First-principles data

[PBEsol] akimotoite (MgSiO₃) (R3̄, #148): cell volume per atom = 9 Å³ per atom [experimental value: volume 8.75 Å³/atom (diffraction)]
[PBEsol+D3] rock-salt ZnO (Fm-3m), +2% uniaxial strain along [110]: cell volume per atom = 9 Å³ per atom [experimental value: unstrained ZnO (P63mc): volume 11.90 Å³/atom (293 K, diffraction)]
[optB86b-vdW] TiNi (P4/nmm, #129), (001)-plane biaxial strain: +1%: cell volume per atom = 14 Å³ per atom [experimental value: unstrained TiNi (P21/m): volume 13.69 Å³/atom (diffraction)]
[r2SCAN] BiP₃Se₂Te₄ (Imm2, #44): cell volume per atom = 26 Å³ per atom
[AM05] zinc-blende CdS (F-43m): cell volume per atom = 25 Å³ per atom [experimental value: volume 24.81 Å³/atom (diffraction)]
[GFN1-xTB (tight binding)] Mo₃ReS₈ (Pmm2, #25), (010)-plane biaxial strain: -2% (remark: doubtful: it relaxed to a cell whose proportions differ from the given one's by over 8%): cell volume per atom = 17 Å³ per atom
[EAM (force field)] TaW (R3̄m, #166): cell volume per atom = 18 Å³ per atom
[RPBE] GaSb (P4/mmm, #123): cell volume per atom = 26 Å³ per atom
[PBE] Li₂TiMoO₆ (R3, #146), (112̄0)-plane biaxial strain: -1.5%: cell volume per atom = 10 Å³ per atom
[PBEsol] In₂Ga₃AlSb₆ (P3m1, #156): cell volume per atom = 31 Å³ per atom
[PET-OMAD-S (machine-learned potential)] alpha-Ti₃AlC₂: cell volume per atom = 12 Å³ per atom
[PET-OMat-S (machine-learned potential)] α-Ti (P63/mmc): cell volume per atom = 17 Å³ per atom [experimental value: volume 17.66 Å³/atom (diffraction)]
[Stillinger-Weber (force field)] Zn5Se2Te3 (Cm): cell volume per atom = 26 Å³ per atom
[GFN1-xTB (tight binding)] β-Si₃N₄, under 6 GPa pressure: cell volume per atom = 11 Å³ per atom [experimental value: Si3N4 (P63/m) at ambient pressure: volume 10.39 Å³/atom (150 K, diffraction)]
[MACE-MPA-0 (machine-learned potential)] ZrTi₄N₅ (I4/m, #87), (001)-plane biaxial strain: +2%: cell volume per atom = 10 Å³ per atom
[Stillinger-Weber (force field)] Zn₂SSe (P3m1, #156), under 1.5 GPa pressure: cell volume per atom = 21 Å³ per atom